Calculated properties

formula, symmetry, system, experimental value, functional, remark, result
alpha-quartz silicon(IV) oxide, -, -, -, PBEsol, -, minimum optical phonon frequency ω_min at the Γ point (imaginary modes negative) 121.5 cm^-1
beryllium telluride (BeTe), "F4̄3m, #216", -, -, r2SCAN, -, directional harmonic mean hole mass ⟨1/mh*⟩⁻¹ 0.284 m_0
TaTiC₂, "P4/mmm, #123", -, -, PBEsol, -, DOS within ~0.2 eV of EF 0.294 states/eV per atom; average Fermi velocity 6.990 10⁵ m/s; G_VRH 228.8 GPa; E_Hill 550.3 GPa; elastic constant C11 602.3 GPa; elastic constant C12 205.2 GPa
WTiC, "P3m1, #156", -, -, PET-OMat-S (machine-learned potential), -, minimum optical phonon frequency ω_min at the Γ point (imaginary modes negative) 185.9 cm^-1
GaB3P4, P-43m, -, -, PBE, -, "hardness (Vickers, empirical estimate) 16.09 GPa; longitudinal wave velocity of the polycrystalline aggregate 9.025 km/s; transverse acoustic velocity vT in polycrystalline form 5.633 km/s; Debye temperature derived from elastic moduli 767.1 K"
SnCa₃N, "Pm3̄m, #221", -, -, PBEsol, -, atomic volume 23 A^3/atom
AlBN₂, "R3m, #160", -3% biaxial strain parallel to (112̄0), -, PBEsol, -, out-of-plane strain ε⊥ for the (112̄0) orientation 2.124 %
ScAgSe2, P-3m1, -0.75% biaxial strain in the (0001) plane, -, B3LYP, -, computed smallest direct gap 2.186 eV
CsO, P63/mmc, -, -, PBE0@PBE, -, computed band gap 4.4 eV
Zr₃HfN₄, "Pm3̄m, #221", -, -, PBEsol, -, atomic volume 12 A^3/atom
TaHf₂C₂N, "P3̄m1, #164", -, -, r2SCAN, -, minimum optical phonon frequency ω_min at the Γ point (imaginary modes negative) 101.5 cm^-1
AlB2-type yttrium diboride, -, pressure: 12 GPa, YB2 (P6/mmm) at ambient pressure: resistivity 39 μΩ cm (300 K), r2SCAN, -, electrical resistivity at 300 K 12 μΩ-cm
body-centered cubic elemental rubidium, -, -, "C44 1.7 GPa (bcc, 298 K), plasma energy 3.65 eV (from optical plasma edge, core polarisation neglected)", AM05, -, elastic constant C44 2.09 GPa; direction-averaged ωp 3.739 eV; orientation-averaged ρλ product 25.69 10⁻¹⁶ Ω m²
TiSiC₂, "P4̄m2, #115", -, -, PBE, -, E_form -0.1 eV atom⁻¹
Mo2SbP, P-6m2, -, -, PBEsol, -, K0 192 GPa
Ga2NP, P-4m2, -, -, PBEsol, -, E_form -0.3 eV atom⁻¹
zinc blende ZnO, -, uniaxial strain ε = -1.2% along [110], "unstrained ZnO (P63mc): electron mass 0.25 m_e (bare mass, polaron effect removed, cyclotron resonance)", PBE+D3(BJ), -, electron effective mass m* 0.12 m_0
Al₃InAs₄, "P4̄3m, #215", -, -, PBEsol, -, minimum optical phonon frequency ω_min at the Γ point (imaginary modes negative) 66.28 cm^-1; lattice thermal conductivity (κxx + κyy + κzz)/3 at 300 K 23.99 W/(m K); average lattice thermal conductivity of the isotopically pure crystal at 300 K 24.04 W/(m K)
PtCu3, Pmmm, -, "PtCu3 (Pm-3m): formation enthalpy -43.2 kJ/mol, or -0.112 eV per atom", PET-MAD-S 1.6 (machine-learned potential), -, E_form -0.1 eV atom⁻¹
CoVSi, "F4̄3m, #216", -, "CoVSi (Pnma): volume 12.23 Å³/atom (293 K, diffraction)", r2SCAN, -, atomic volume 13 A^3/atom
alpha-alane (aluminum trihydride), -, pressure: 5 GPa, -, PBE, -, directional harmonic mean hole mass ⟨1/mh*⟩⁻¹ 1.403 m_0
AlGaAs₂, "P3m1, #156", pressure: 4 GPa, -, PBEsol+D3(BJ), -, atomic volume 21 A^3/atom
α-Sn, Fd-3m, "+2.4% biaxial strain in the (111) plane, other dimensions held", -, PBEsol, -, avg. NN distance rNN 2.866 Å; shortest Sn–neighbor distance in the first coordination shell 2.866 Å; first-shell Sn bond distance (max.) 2.882 Å
α-trimagnesium diantimonide, -, "uniaxial strain ∥ [112̄0]: -1.5%, transverse dimensions constant", -, PET-MAD-S 1.6+D3(BJ) (machine-learned potential), without LO-TO splitting, highest optical phonon frequency at Γ 259 cm^-1